ErKTe2 (R-3m, rhombohedral) | an optimally tuned hybrid (PBE-based) (remark: 4f levels left out) | calculated direct–fundamental bandgap difference (optimally tuned hybrid functional) 1.14 eV | tuned short-range exact-exchange mixing parameter 38.1 % | spread of the Wannier function used for tuning 3.18 Å²
Sn3Zr5N (P6_3/mcm, hexagonal) | DFT-r2SCAN | E_form -0.95 eV/atom
PbCa2GeN4 (Pmn2_1, orthorhombic) | Kwant, on bands from HSE06 with spin-orbit coupling | forward peak current density of the tunnel junction -0.74 log₁₀ of A/cm² | zero-bias specific tunnel resistance -1.2 log₁₀ of Ω cm² | tunneling current density at 0.3 V reverse bias 2.7 log₁₀ of A/cm²
CaMgAl4 (F-43m) | DFT-r2SCAN | logarithmic average phonon frequency ω_log in r2SCAN 19.8 meV | intrinsic London penetration depth calculated with r²SCAN 36 nm | r2SCAN superconducting coherence length in the clean limit 445 nm | superconducting gap variation over the Fermi surface (r2SCAN) 21 % | electron–phonon coupling constant times mean square phonon energy in r2SCAN 294 meV²
rocksalt RbI (Fm-3m, cubic) | a fit to the RPA's screening (on r²SCAN's bands) | range-separation parameter of the model dielectric function 1.13 Å⁻¹
FeSi-type RuSi (P2_13, cubic) | PBE0 | calculated minimum vertical gap between the valence and conduction bands 1.54 eV | calculated density 8.35 g/cm^3 | signed distance to the hull of all other phases (positive above) -114 meV per atom; vs measured: band gap = 0.26 eV (electrical transport), density = 8.25 g/cm³ (FeSi type)
1T'-TaTe2 (C2/m) | r²SCAN, from the optical spectrum | plasma frequency ωp of the free electrons 2.37 eV; vs measured: plasma energy = 2.83 eV (in the basal plane, 300 K, ab-plane reflectance)
Pd5InAl2 (I4/mmm) | DFT-r2SCAN | root mean square Fermi velocity 7.73 10⁵ m/s | plasma frequency for light polarized along a 5.67 eV | plasma frequency for light polarized along b 5.67 eV | plasma energy along the c direction 6.71 eV
InNi2La4B6 (R-3m, rhombohedral) | DFT-r2SCAN | average volume per atom 15.9 Å³/atom
IrLaO4 (P2_1/c, monoclinic) | DFT-r2SCAN (remark: the magnetic order is undecided) | maximum local magnetic moment 0.80 μB | saturation magnetization 0.00 T | absolute DOS spin polarization at EF 0.00 % | E(lowest non-FM order) − E(FM) -1 meV per magnetic atom
Fe4ErB (P6/mmm, hexagonal) | DFT-r2SCAN | average volume per atom 12.9 Å³/atom; vs measured: volume = 12.77 Å³/atom (diffraction)
InSbTe (Pnma, orthorhombic), (201) surface | r²SCAN+rVV10 (remark: may be polar) | surface energy 0.51 J m-2
Cd3AsI2Cl (Pm, monoclinic) | r²SCAN+rVV10 | magnetic moment per atom 0.00 μB per atom
CuBTeSe (Cc, monoclinic) | DFT-HSE06 | calculated Eg 1.97 eV
rocksalt BaS (Fm-3m, cubic) | r²SCAN+rVV10 | magnetic moment per atom 0.00 μB per atom
In5TlS7 (P2_1/m, monoclinic), temperature: 900, bands: hse06, doping: 19 | Boltzmann transport with scattering in proportion to the density of states (r²SCAN's bands fitted to HSE06's, with spin-orbit coupling) | S (ne = 10¹⁹ cm⁻³, T = 900 K, τ⁻¹ ∝ DOS) -311 uV/K | Seebeck coefficient α at nh = 10¹⁹ cm⁻³ and T = 900 K with relaxation time τ ∝ 1/DOS 299 uV/K
Lu2S3 (R-3c, rhombohedral) | DFT-r2SCAN | average volume per atom 23.7 Å³/atom
ordered GdI0.5Cl2.5 (Amm2, orthorhombic), temperature: 300 | HSE06+D3 | Γ_4ph/Γ_total of heat-carrying modes (300 K, BTE, HSE06) 6.9 % | phonon MFP at 50% of cumulative κL at room temperature from the HSE06 Boltzmann transport equation 18.8 nm
Al8SiO14 (Cm) | DFT-r2SCAN | E_form -3.21 eV/atom
Sn2CdAs2 (R-3m, rhombohedral) | r²SCAN+rVV10 | calculated density 6.63 g/cm^3 | signed distance to the hull of all other phases (positive above) 178 meV per atom | cohesive energy per atom 2.84 eV/atom | DOS(EF) 0.26 per eV per atom
GaInZnO4 (R3m, rhombohedral), temperature: 300 | DFT-PBEsol | lattice thermal conductivity along the most conductive direction at room temperature from the Boltzmann transport equation with PBEsol 23.35 W/m-K | average κL at room temperature without isotope scattering (PBEsol, phonon BTE) 21.46 W/m-K | proportion of heat-carrying phonon scattering caused by 4-phonon interactions at room temperature (Peierls-Boltzmann equation, DFT-PBEsol) 7.0 % | MFP above which phonons contribute half of κL at room temperature from the Boltzmann transport equation with PBEsol 133.5 nm | lattice thermal conductivity along the a axis at room temperature from the Boltzmann transport equation with the PBEsol functional 23.35 W/m-K | lattice thermal conductivity along the b axis at room temperature from the Boltzmann transport equation with PBEsol 23.35 W/m-K
Co5Fe11 (P4/mmm, tetragonal), (211) surface | DFT-r2SCAN | surface energy 2.85 J m-2
AlZr4C3 (P6_3/mmc, hexagonal) | DFT-r2SCAN | K0 163 GPa
Rh6SrSi4 (P-6m2, hexagonal) | DFT-r2SCAN | K0 199 GPa